Al5P3As2 [I-4m2], neutral aluminum on the phosphorus site (site 1 of 2), 50-atom supercell, elemental reference states | PBEsol | E_f: 4.29 eV
AlGaO3 [R3c], (11-20)-oriented surface, d_slab = 9.8 Å | HSE06 | calculated direct band gap: 3.937 eV [lab value: AlGaO3 (alloy, R-3c): band gap = 6.45 eV (film, XPS energy-loss onset)]
hexagonal GdH3O3, (0001)-oriented surface, d_slab = 7.2 Å | PBE | surface energy σ: 0.47 J m⁻²
Mg2STe [Cm], (010)-oriented surface, d_slab = 8.7 Å | PW91 | E_vac − E_VBM: 5.81 eV
MgScSe2I [I-4m2] | WC | calculated largest spacing between adjacent energy levels near the Fermi level: 1.702 eV | calculated highest occupied to lowest unoccupied eigenvalue gap: 1.702 eV
In3GaSb3P [R3m] | PET-MAD-S 1.6 (machine-learned potential) | longitudinal wave velocity of the polycrystalline aggregate: 3.824 km/s | transverse sound velocity vt of the polycrystalline aggregate: 2.079 km/s | Debye temperature from elastic constants: 220.0 K
tungsten digermanide [I4/mmm] | r2SCAN+rVV10 | DOS within ~0.4 eV of EF: 0.221 states/eV per atom
ScSi2NbO8 [I-4m2] | PBEsol | unit-cell parameter a: 6.490 Å | c: 5.918 Å
Ag2CuSn [P2_1/m], (010)-oriented surface, d_slab = 4.5 Å | LDA (remark: doubtful: it includes the strain energy of another functional's geometry) | surface energy σ: 0.99 J m⁻²
Si3CGe2 [I-4m2], nitrogen dopant on a carbon site, on 1 of 5 sublattice sites | LDA | DOS within ~0.4 eV of EF: 0.169 states/eV per atom
FeCo2Ni3 [P4mm] | MACE-MPA-0 (machine-learned potential) | incompressibility: 195 GPa
rhombohedral boron nitride, two-dimensional crystal, 3 layers thick | PBE0@PBE | calculated band-gap energy: 6.32 eV [lab value: BN (R3m): optical gap = 6.15 eV (film, 1 layer, 4 K, deep-UV reflectance contrast)]